[DFT (r2SCAN)] Fe-Al compound FeAl₆ in #63: average vibrational frequency of the iron atoms = 233 cm-1, average vibrational frequency of the aluminum atoms = 262 cm-1
[HSE06 with spin–orbit coupling] Cu3PSe2S2 in Pmn21: thermopower of the undoped material at 900 K assuming DOS-proportional scattering = 112 uV/K
[DFT (r2SCAN)] trirutile-type Al₂TeO₆, for T = 600 K: third-order force as a percentage of the second-order force for classical thermal displacements = 16, % of heat-carrying phonon scattering from 4ph processes = 4, percentage contribution of tunneling to thermal conductivity = 5
[r2SCAN+U and HSE06] orthorhombic TmVO₃: static dielectric constant = 18
[DFT (r2SCAN)] Yb-Co compound YbCo₂ in #227: pressure coefficient of the highest-frequency mode = 6.0 cm-1/GPa, −d ln ω_max/d ln V = 2.70, minimum Grüneisen coefficient of vibrational modes with wavenumbers of at least 50 cm-1 = 0.36, bulk modulus = 117 GPa
[DFT (r2SCAN)] calcium hafnium tin oxide Ca₂HfSnO₆ in #14: ω_max = 766 cm-1, first moment of the normalized phonon density of states = 332 cm-1, TD derived from the average phonon frequency = 636 K, max. phononic bandgap width = 92 cm-1, vibrational energy at 0 K = 61.7 meV atom⁻¹, specific heat capacity at constant volume cV (T = 298 K) = 0.417 kJ/(kg K)
[DFT (r2SCAN)] Ge1 S2 Sc3 in #71: room-temperature resistivity = 19 micro-ohm cm
[r2SCAN+U] rubidium potassium nickel fluoride Rb₂KNi₂F₇ in #139 (remark: without LO-TO splitting): highest Γ-point phonon frequency = 471 cm-1
[DFT (r2SCAN)] low-temperature argyrodite Li₆PS₅I: E_form = -1.2 eV atom⁻¹
[DFT (r2SCAN)] K2Hf2O5 in Pnna, at 300 K: lattice component of thermal conductivity (κl) = 1.8 W/m·K, isotope-pure lattice thermal conductivity (LTC) = 1.8 W/m·K, κph with boundary scattering for 100 nm grains = 1.5 W/m·K, phononic thermal diffusivity = 0.80 mm²/s, constant-volume heat capacity = 2.27 MJ/(m³ K), anharmonic phonon line width in % of frequency (heat-capacity-weighted average) = 4.7
[r2SCAN with spin–orbit coupling] cadmium beryllium telluride CdBe₄Te₅ in #119, holes in the valence band: thermoelectric power (TEP) at 600 K with doping of 1e+18 per cubic centimetre = 544 uV/K, thermoelectric power (TEP) at 600 K with doping of 1e+19 per cubic centimetre = 351 uV/K, thermoelectric power (TEP) at 600 K with doping of 1e+20 per cubic centimetre = 184 uV/K, thermoelectric power (TEP) at 600 K with doping of 1e+21 per cubic centimetre = 68 uV/K
[r2SCAN with spin–orbit coupling] Ba1 F1 Mg1 P1 in #129, n-type carriers: thermoelectric power (TEP) at 900 K with doping of 1e+18 per cubic centimetre = -570 uV/K, thermoelectric power (TEP) at 900 K with doping of 1e+19 per cubic centimetre = -374 uV/K, thermoelectric power (TEP) at 900 K with doping of 1e+20 per cubic centimetre = -190 uV/K, thermoelectric power (TEP) at 900 K with doping of 1e+21 per cubic centimetre = -73 uV/K
[r2SCAN with spin–orbit coupling] As1 O4 P1 in #62, holes in the valence band: thermoelectric power (TEP) at 300 K with doping of 1e+18 per cubic centimetre = 748 uV/K, thermoelectric power (TEP) at 300 K with doping of 1e+19 per cubic centimetre = 549 uV/K, thermoelectric power (TEP) at 300 K with doping of 1e+20 per cubic centimetre = 353 uV/K, thermoelectric power (TEP) at 300 K with doping of 1e+21 per cubic centimetre = 171 uV/K
[DFT (r2SCAN)] YBi2O4Br in P4/mmm: Bi–O nearest-neighbor distance = 2.23 Å, Y–O nearest-neighbor distance = 2.38 Å, Bi–Br nearest-neighbor distance = 3.48 Å
[r2SCAN with spin–orbit coupling] Ba(OH)Br·2H₂O in #129, holes in the valence band: thermoelectric power (TEP) at 300 K with doping of 1e+18 per cubic centimetre = 696 uV/K, thermoelectric power (TEP) at 300 K with doping of 1e+19 per cubic centimetre = 498 uV/K, thermoelectric power (TEP) at 300 K with doping of 1e+20 per cubic centimetre = 302 uV/K, thermoelectric power (TEP) at 300 K with doping of 1e+21 per cubic centimetre = 129 uV/K
[r2SCAN+rVV10] BaP3 in P21/c: E above hull = 12 meV atom⁻¹, cohesive energy = 4.05 eV atom⁻¹, theoretical density = 3.83 g/cm³
[DFT (r2SCAN)] Al1 B2 Li3 O6 in #2: volume = 9 Å³/atom [measured: volume 9.58 Å³/atom (diffraction)]
[r2SCAN+rVV10 and r2SCAN] calcium tin oxide CaSn₂O₃ in #62: Fröhlich α (electrons) = 1.01, electron polaron binding energy = 64 meV, polaronic electron mass = 0.63 m_e, hole Fröhlich parameter αh = 1.55, polaron binding energy for holes = 98 meV, hole-polaron mass m_pol = 1.7 m_e
[DFT (r2SCAN)] As1 Ca1 Sb1 Sr1 Zn1 in #36 (remark: signs depend on the cell's orientation): SHG tensor component d33 = 28.1 pm/V, SHG tensor component d32 = -8.61 pm/V, SHG tensor component d31 = -1.28 pm/V
[DFT (r2SCAN)] rubidium zinc phosphide RbZn₄P₃ in #123: mean force-constant self-term for Rb = 23 N/m, mean force-constant self-term for Zn = 78 N/m, mean force-constant self-term for P = 123 N/m
[r2SCAN with spin–orbit coupling] CuAuAl2Te4 in I-4, holes: thermoelectric power (TEP) at 600 K with doping of 1e+18 per cubic centimetre = 572 uV/K, thermoelectric power (TEP) at 600 K with doping of 1e+19 per cubic centimetre = 376 uV/K, thermoelectric power (TEP) at 600 K with doping of 1e+20 per cubic centimetre = 196 uV/K, thermoelectric power (TEP) at 600 K with doping of 1e+21 per cubic centimetre = 81 uV/K
[DFT (r2SCAN)] TlAlSiO4 in Pnma: Fröhlich α (electrons) = 4.32, electron polaron binding energy = 142 meV, polaronic electron mass = 1.5 m_e, effective LO phonon energy ħω_LO = 31 meV
[DFT (r2SCAN)] K4CaNp3O12 in Im-3m, at 300 K: median phonon MFP for thermal transport = 2.0 nm, median group velocity of heat-carrying phonons = 2.9 km/s, median heat-carrier lifetime = 0.87 ps
[DFT (r2SCAN)] 1T-HfS₂: conduction band edge slope dE_c/dT at 300 K with fixed lattice parameters = -0.12 meV/K, conduction band edge shift due to zero-point motion in a fixed cell = -51 meV, conduction band edge shift at 300 K (fixed lattice) = -68 meV
[r2SCAN+rVV10] cesium rubidium protactinium selenide Cs₂RbPaSe₄ in #10: rms displacement of Cs along the a axis at 298 K = 0.279 Å, Cs rms displacement from equilibrium along b, ⟨u_b²⟩^(1/2), at 298 K = 0.166 Å, rms displacement of Cs along c at 298 K = 0.266 Å, rms displacement of Rb along the a axis at 298 K = 0.116 Å, Rb rms displacement from equilibrium along b, ⟨u_b²⟩^(1/2), at 298 K = 0.139 Å, rms displacement of Rb along c at 298 K = 0.165 Å
[DFT (r2SCAN)] Sr2Ta2O7 in Fd-3m: Fröhlich α (electrons) = 2.69, electron polaron binding energy = 205 meV, polaronic electron mass = 1.4 m_e, hole Fröhlich parameter αh = 3.89, polaron binding energy for holes = 302 meV, hole-polaron mass m_pol = 4.7 m_e
[r2SCAN+rVV10] potassium palladium selenide K₂PdSe₂ in #71, for T = 300 K: v_median of heat carriers along the axis of smallest κ = 1.5 km/s, median relaxation time τ of the heat carriers in the most thermally resistive direction = 13 ps
[DFT (r2SCAN)] strontium scandium niobium oxide Sr₂ScNbO₆ in #12 (remark: has imaginary modes): minimum phonon frequency (negative if imaginary) = -54 cm-1, ω_max = 821 cm-1
[r2SCAN+rVV10 and r2SCAN] barium gallium antimonide BaGaSb in #156: Tr(ε∞)/3 = 20.23
[r2SCAN with spin–orbit coupling] Tl2Sr(SeO4)2 in R-3m, holes: thermoelectric power (TEP) at 600 K with doping of 1e+18 per cubic centimetre = 847 uV/K, thermoelectric power (TEP) at 600 K with doping of 1e+19 per cubic centimetre = 649 uV/K, thermoelectric power (TEP) at 600 K with doping of 1e+20 per cubic centimetre = 450 uV/K, thermoelectric power (TEP) at 600 K with doping of 1e+21 per cubic centimetre = 252 uV/K
[DFT (r2SCAN)] Mg-Mo-Al compound Mg₃Mo₂Al₁₈ in #227: 1D u_rms(Mg) at 298 K = 0.113 Å, 1D u_rms(Mo) at 298 K = 0.058 Å, 1D u_rms(Al) at 298 K = 0.088 Å
[DFT (r2SCAN)] LiSrBO3 in P21/c: 1D u_rms(Li) at 0 K = 0.081 Å, 1D u_rms(Sr) at 0 K = 0.040 Å, 1D u_rms(B) at 0 K = 0.053 Å, 1D u_rms(O) at 0 K = 0.060 Å